[DFT-r2SCAN] monoclinic Ba2Ag2S2Se (C2/m, #12): average volume per atom = 28.6 Å³/atom
[r2SCAN+D3(BJ)] rutile GeO2, ε_[110] = -2%, uniaxial: frequency of the lowest Γ-point optical mode (negative values denote imaginary frequencies) = 159.1 cm^-1, mean high-frequency relative permittivity = 3.958, static refractive index n(0) averaged over directions = 1.990; vs measured: unstrained GeO2 (P42/mnm): electronic permittivity = 4.4 (along c); unstrained GeO2 (tetragonal, rutile, P42/mnm): refractive index = 2.05
[DFT-PBEsol] tetragonal ordered CdS0.6Te0.4 (I-4m2, #119), ε_[001] = -2.25%, uniaxial: average volume per atom = 28.0 Å³/atom
[DFT-r2SCAN] trigonal cadmium zinc selenide (CdZn2Se3) (P3m1, #156) (remark: without LO-TO splitting): maximum zone-center phonon frequency (no LO-TO splitting) = 239 cm^-1